Computed values

| Crystal | Symmetry | System | Functional | Remark | Result | observed |
|---|---|---|---|---|---|---|
| Sn3As2S6(10-11) surface | P-3, no. 147 | t_film = 4.4 Å | r2SCAN | - | ionisation energy 4.65 eV | - |
| Cd5S2Te3 | Imm2 | (100) surface, 8.8 Å film | HSE06 | - | calculated VBM–CBM gap 2.35 eV | - |
| thortveitite-type In2Ge2O7 | C2/m | C substituting for O (site 2 of 3), 14.3% C | r2SCAN | - | calculated largest spacing between adjacent energy levels near the Fermi level 1.458 eV; calculated energy gap between occupied and unoccupied states 1.458 eV | undoped In2Ge2O7 (C2/m): band gap = 4.43 eV |
| ReB2-type RuB2 | - | - | HSE06 | - | calculated VBM–CBM gap 0.00 eV | RuB2 (Pmmn): band gap = 0 eV (a metal, no gap) |
| In7GaAs5Sb3 | R3m, no. 160 | neutral Ga antisite on the In site (site 1 of 7), 48-atom supercell | r2SCAN | - | calculated energy gap between occupied and unoccupied states 0.000 eV | - |
| Ba4CaTa3O12 | Im-3m, no. 229 | - | LDA | - | D(E) averaged from about 0.4 eV below to about 0.4 eV above EF 0.241 states/eV per atom | - |
| RbBiF6(11-20) surface | R-3, no. 148 | t_film = 11.7 Å | TM | doubtful: it includes the strain energy of another functional's geometry | surface energy γ 0.16 J/m² | - |
| SnGe3STe3 | Pm, no. 6 | - | SevenNet-l3i5 (machine-learned potential) | - | formation enthalpy -0.16 eV/atom | - |
| PtAuBi6 | C2/m, no. 12 | neutral missing Au atom, pure-element reservoirs, 32-atom supercell | PBEsol | - | defect formation energy 0.45 eV | - |
| V2Mo(110) surface | I4/mmm, no. 139 | t_film = 8.5 Å | HSE06 | - | work function φ 4.82 eV | - |
| BiTlF6 | R-3 | Sn substituting for Bi, 1 in 4 | r2SCAN | - | a 5.383 Å; cell length c 16.09 Å; mean dopant–neighbour distance over the 6 closest atoms 1.996 Å; volume change per atom -1.069 % | - |
| Zn2SiO4 phase II | - | Te replacing Zn, 1/8 substitution | PBEsol | - | substitutional energy 4.42 eV | - |
| Ti2WCu(110) surface | P4/mmm, no. 123 | t_film = 8.9 Å | r2SCAN | - | ⟨dNN⟩ 2.608 Å; geometric slab thickness excluding atomic radii 6.621 Å; minimum nearest-neighbour distance 2.580 Å | - |
| Rh2ZnSn4 | R-3m, no. 166 | Ga replacing Zn, 1/4 substitution | r2SCAN+SOC | - | D(E) averaged from about 0.4 eV below to about 0.4 eV above EF 0.405 states/eV per atom | - |
| Co2Pt5Ni3(100) surface | C2/m, no. 12 | t_film = 16.3 Å | SOGGA | - | magnetic moment per atom 0.79 μB per atom | - |
| SrTiIr | P4/nmm, no. 129 | - | PET-OMAD-S (machine-learned potential) | - | atomic volume 23.9 Å³/atom | - |